Simulation summary

Calculations on Ge4Nb3Sn in Pmm2 with MACE-MPA-0 (machine-learned potential) (remark: without LO-TO splitting) yield a highest optical phonon frequency at Γ of 200 cm⁻¹.
With WC, we obtain for sphalerite (SZn) ((111)-plane biaxial strain: +2%, cell clamped out of plane) (remark: without LO-TO splitting) a highest optical phonon frequency at Γ of 273 cm⁻¹. Experimentally, unstrained SZn (F-43m) has a highest zone-centre phonon of 276.9 cm⁻¹ (inelastic neutron scattering at room temperature).
Calculations on CdCu3S2Se2 in P3m1 with PET-OMAD-S (machine-learned potential) (remark: without LO-TO splitting) yield a highest optical phonon frequency at Γ of 313 cm⁻¹.
With vdW-DF-cx, we obtain for Al2NP in R3m (+2.4% biaxial strain in the (0001) plane) (remark: without LO-TO splitting) a highest optical phonon frequency at Γ of 630 cm⁻¹.
Calculations on a freestanding sheet of HfTe2 with PBE (remark: without LO-TO splitting) yield a highest optical phonon frequency at Γ of 178 cm⁻¹.
Calculations on GeSi3 in Pmn21 (+1.5% biaxial strain in the (001) plane, other dimensions held) with GFN1-xTB (tight binding) (remark: without LO-TO splitting) yield a highest optical phonon frequency at Γ of 415 cm⁻¹. In experiments on Si0.75Ge0.25 (diamond-type random alloy, Fd-3m), the highest zone-centre phonon is 502 cm⁻¹ (film, 300 K, Raman scattering).
Calculations on BLiSe2 in R3m with PBE+D3(BJ) (remark: without LO-TO splitting) yield a highest optical phonon frequency at Γ of 793 cm⁻¹.
With r²SCAN, we obtain for Cl5Mg4P in P-62m (remark: without LO-TO splitting) a highest optical phonon frequency at Γ of 383 cm⁻¹.